Calculated properties

Crystal; Space group; System; Theory; Computed minimum vertical band gap [eV]; experimental value
ordered Hf0.2Zr0.8O2; I4/m; +1.5% biaxial strain parallel to (100), zero out-of-plane strain; HSE06 hybrid DFT; 5.076; -
Zn3VN3; P63/mmc; -; WC; 0.531; -
Li3CuO3; P42/mnm; under biaxial strain of -3% in the (001) plane; DFT-LDA; 1.025; -
strontium cyanamide (SrCN2); R-3m; constrained to the CaCN2 lattice; GW (G₀W₀@PBE); 6.308; -
WTe2; -; sheet, -1.5% biaxial strain in its plane; DFT-LDA; 1.221; -
LaYAl2O6; P4/mmm; -; HSE06@PBE; 5.343; -
ScGaN2; P3m1; +3% biaxial strain in the (11-20) plane; GW (G₀W₀@PBE); 2.675; -
lead scandium niobate (Pb2ScNbO6); Pmm2; -; DFT-LDA; 2.287; Pb2ScNbO6 (alloy, Pm-3m): band gap = 3.2 eV (optical absorption edge)
BaHfO2S; P4/mmm; -; DFT (PBE); 2.415; -
Zn6S3SeTe2; P3m1; +1.6% biaxial strain parallel to (0001), zero out-of-plane strain; DFT-LDA; 0.234; -
SnBiSbTe4; -; freestanding sheet, uniaxial strain of +3% in the sheet plane, transverse to the shortest primitive vector; GLLB-SC; 1.243; -
KLaZr2O6; Pmm2; -; r2SCAN meta-GGA; 4.009; -